Within r2SCAN meta-GGA, V$_2$TiGaN$_2$ in P3m1, No. 156 is found to have an atomic volume of 11.0 Å³/atom.
ScMgCu$_2$Ba$_4$O$_5$Te$_2$F in P4/nmm, No. 129 was studied in HSE06+D3, where its atomic volume equals 18.0 Å³/atom.
Within r2SCAN+rVV10, Bi$_2$Te$_3$ in C2/m, No. 12 is found to have an atomic volume of 34.7 Å³/atom. Experimentally, Bi2Te3 (R-3m) has a volume of 33.87 Å³/atom (diffraction).
Within r2SCAN meta-GGA, AuCa$_2$Ge$_3$ in Fmmm, No. 69 is found to have an atomic volume of 22.6 Å³/atom.
Within r2SCAN+rVV10, ZnHgMg$_{30}$Se$_{31}$ in Cm, No. 8 is found to have an atomic volume of 20.5 Å³/atom.
Within r2SCAN meta-GGA, Ta2B2C in R-3m is found to have an atomic volume of 9.9 Å³/atom.
Cu$_4$Li$_3$Te$_4$ in P4mm, No. 99 was studied in r2SCAN meta-GGA, where its atomic volume equals 20.3 Å³/atom.
BiSr$_2$LiSe in P2$_1$/m, No. 11 was studied in r2SCAN meta-GGA, where its atomic volume equals 30.0 Å³/atom.
Within DFT (PBEsol), Ti$_8$N$_7$ in P4$_3$32, No. 212 is found to have an atomic volume of 9.9 Å³/atom.
Within HSEsol, CuP$_{15}$ in P2$_1$/c, No. 14 is found to have an atomic volume of 20.8 Å³/atom.
Li7Ba6Cu3MgGe4Si2S24 in P2 was studied in r2SCAN meta-GGA, where its atomic volume equals 22.7 Å³/atom.
Ni$_3$Si$_2$ in Pmma, No. 51 was studied in r2SCAN meta-GGA, where its atomic volume equals 11.5 Å³/atom.
W$_4$NaSi$_9$P$_{15}$ in P-3m1, No. 164 was studied in r2SCAN+rVV10, where its atomic volume equals 19.7 Å³/atom.
Co$_8$CuLi$_7$C$_{32}$O$_{32}$ in R3m, No. 160 was studied in r2SCAN meta-GGA, where its atomic volume equals 17.0 Å³/atom.
Within HSE06 hybrid DFT, MoZn$_3$N$_4$ in P-43m, No. 215 is found to have an atomic volume of 12.1 Å³/atom. Measurements on MoZn3N4 (Pmn21) find a volume of 12.33 Å³/atom (295 K, diffraction).
Fe$_3$Hf$_2$Si in P6$_3$/mmc, No. 194 was studied in r2SCAN meta-GGA, where its atomic volume equals 14.2 Å³/atom.